* monoclinic CoCu$_2$VZr$_2$ (C2/m, no. 12): AM05 volume 14.5 A^3/atom
* orthorhombic C$_6$HfTa$_6$V$_2$ (Immm, no. 71): DFT-r2SCAN volume 12.6 A^3/atom
* tetragonal H$_4$NiSr$_2$ (I4/mmm, no. 139): DFT-PBEsol volume 13.8 A^3/atom
* Cd4ZnSTe4 (C2): PET-MAD-S 1.6 (machine-learned potential) volume 31.7 A^3/atom
* tetragonal Co$_2$Si$_2$W (I4/mmm, no. 139): r²SCAN+rVV10 volume 12.0 A^3/atom
* cubic vanadium metal (Fd$\bar{3}$m, no. 227): MEAM (force field) volume 14.5 A^3/atom; vs experimental value: V (Im-3m): volume = 13.88 Å³/atom (diffraction)
* rhombohedral zinc metasilicate (R3c, no. 161): DFT-PBEsol volume 8.4 A^3/atom; vs experimental value: ZnSiO3 (C2/c): volume = 11.05 Å³/atom (diffraction)
* rhombohedral AsSc$_2$Se (R$\bar{3}$m, no. 166): DFT-PBEsol volume 19.8 A^3/atom